At the PBE level, monoclinic RuRh in No. 10 shows a shortest Rh–X distance (X any atom) of 2.652 Å. According to PBE, hexagonal tungsten mononitride in No. 194 (+2.25% uniaxial strain along [1-100]) has a volume per atom of 10.3 Å3/atom. Measurements on unstrained WN (P-6m2) find a volume of 10.23 Å³/atom (diffraction). At the SevenNet-0 (machine-learned potential) level, tetragonal FeNi2Ge in No. 123 (+1% biaxial strain in the (001) plane) (remark: not the ground state) shows a volume per atom of 11.8 Å3/atom. At the PBEsol level, orthorhombic lithium manganese dioxide in No. 70 (-2.25% biaxial strain in the (001) plane) shows a cell parameter a of 7.718 Å, a cell parameter along the b axis of 7.778 Å, a lattice constant c of 9.467 Å, a crystallographic density Dx of 4.389 g/cm³, an avg. NN distance rNN of 1.905 Å and a d_min(O–first shell) of 1.880 Å. In the lab, unstrained LiMnO2 (orthorhombic, Pmmn) shows a density of 4.2 g/cm³. At the PW91 level, orthorhombic ordered W0.5Mo0.5 in No. 65 (-0.75% biaxial strain in the (010) plane) (remark: doubtful) shows an energy difference ΔE with respect to the unstrained lattice of 2.621 meV per atom. According to PBE+D3(BJ), rhombohedral TaReS2Se2 in No. 160 has a volume per atom of 18.7 Å3/atom. According to PET-OMAD-S+D3(BJ) (machine-learned potential), trigonal HgMg2SeTe2 in No. 156 (-1.2% biaxial strain in the (0001) plane) has an energy difference ΔE with respect to the unstrained lattice of 1.718 meV per atom and a mean biaxial stress (tension positive) of -0.769 GPa. At the PBE level, monoclinic ScCu2InO4 in No. 10 (remark: without LO-TO splitting) shows a highest phonon wavenumber at q = 0 (without LO–TO splitting) of 643 cm^-1. According to PET-OMat-S (machine-learned potential), orthorhombic ordered YNi4Ga0.5Al0.5 in No. 65 (+1% biaxial strain in the (010) plane, other dimensions held) has an energy difference ΔE with respect to the unstrained lattice of 2.904 meV per atom and a mean biaxial stress (tension positive) of 3.204 GPa. According to revPBE, tetragonal Sr2ZrSnO6 in No. 123 has a calculated band gap of 2.42 eV. At the CHGNet 0.3.0 (machine-learned potential) level, orthorhombic aluminum orthotantalate in No. 65 shows a volume per atom of 10.5 Å3/atom. In experiments on AlTaO4 (C2/m), the volume is 11.73 Å³/atom (diffraction). According to PBE, orthorhombic PbZnSSe in No. 25 has a volume per atom of 29.2 Å3/atom. At the r2SCAN level, Zr2CSn MAX phase (+0.8% uniaxial strain along [11-20]) shows a D(E) averaged from about 0.2 eV below to about 0.2 eV above EF of 0.374 states/eV per atom, an energy difference ΔE with respect to the unstrained lattice of 0.657 meV per atom and a uniaxial tensile stress (negative in compression) of 1.574 GPa. At the MACE-MPA-0 (machine-learned potential) level, tetragonal SrPbRu2O6 in No. 121 (+2.4% biaxial strain in the (100) plane) shows an energy difference ΔE with respect to the unstrained lattice of 9.318 meV per atom and a mean biaxial stress (tension positive) of 4.845 GPa. At the PBE level, t-zirconium oxide (+3% biaxial strain in the (001) plane) (remark: without LO-TO splitting) shows a highest phonon wavenumber at q = 0 (without LO–TO splitting) of 596 cm^-1. Measurements on unstrained ZrO2 (tetragonal, P42/nmc) find a highest zone-centre phonon of 648 cm⁻¹ (powder, Raman spectroscopy). At the r2SCANh level, monoclinic stannic chloride in No. 13 shows a calculated band gap of 3.55 eV. At the PBEsol level, a free-standing 2D crystal of ZrPbPBr shows a D(E) averaged from about 0.2 eV below to about 0.2 eV above EF of 0.394 states/eV per atom. At the r2SCAN level, ZrTaSi4 in C2/m shows a D(E) averaged from about 0.4 eV below to about 0.4 eV above EF of 0.369 states/eV per atom. At the WC level, vacancy-ordered double perovskite cesium titanium(IV) chloride (at 6 GPa) shows a me* of 1.56 m_0. According to r2SCAN, orthorhombic VTiGe2 in No. 71 (remark: doubtful: it includes the strain energy of another functional's geometry) has a heat of formation of -0.29 eV atom⁻¹. According to r2SCAN, Sr2CeWS6 in P4/mmm (remark: doubtful: it includes the strain energy of another functional's geometry) has a heat of formation of -1.42 eV atom⁻¹. At the PBE+D3(BJ) level, rhombohedral dilanthanum triselenide in No. 166 shows a me* of 0.96 m_0. According to PBE, monoclinic InGaNSb in No. 8 has a D(E) averaged from about 0.2 eV below to about 0.2 eV above EF of 0.344 states/eV per atom and an average electron speed at the Fermi level of 6.067 10⁵ m/s. According to MACE-MPA-0 (machine-learned potential), monoclinic sodium chromium oxide in No. 12 (+1.5% uniaxial strain along [001]) has a volume per atom of 11.0 Å3/atom. According to LDA, Hf3V2Se8Te2 in P3m1 (remark: doubtful: it includes the strain energy of another functional's geometry) has a heat of formation of -0.91 eV atom⁻¹. According to PBEsol, rhombohedral ZrTa6C7 in No. 166 (+2% uniaxial strain along [0001]) has a D(E) averaged from about 0.4 eV below to about 0.4 eV above EF of 0.301 states/eV per atom, an energy difference ΔE with respect to the unstrained lattice of 6.493 meV per atom and a uniaxial tensile stress (negative in compression) of 9.259 GPa. According to SevenNet-0 (machine-learned potential), orthorhombic ordered Ba0.5Ca0.5NbO3 in No. 38 has a minimum optical phonon frequency ω_min at the Γ point (imaginary modes negative) of 39.13 cm^-1. According to r2SCAN+D3(BJ), rhombohedral TaSTe in No. 160 has a heat of formation of -0.81 eV atom⁻¹. At the PET-OMat-S (machine-learned potential) level, CoPtCu in I4mm shows a Hill-averaged shear modulus GH of 82.41 GPa, an E_VRH of 214.6 GPa, an elastic modulus C11 of 321.1 GPa, an elastic modulus C12 of 94.90 GPa, an elastic modulus C13 of 147.9 GPa and an elastic modulus C33 of 213.3 GPa. At the PBEsol level, monoclinic BaSeS in No. 9 shows a heat of formation of -1.40 eV atom⁻¹. At the r2SCAN level, cubic Fe4C in No. 221 (on the lattice of Fe4N) shows a D(E) averaged from about 0.2 eV below to about 0.2 eV above EF of 0.677 states/eV per atom, a spin polarization around the Fermi energy of -64.48 % and a maximum atom-resolved spin moment of 3.148 μ_B. According to LAK, orthorhombic ordered Mg0.75Zn0.25O in No. 65 has a ΔE (vs. Pmmm phase) of -0.48 meV per atom.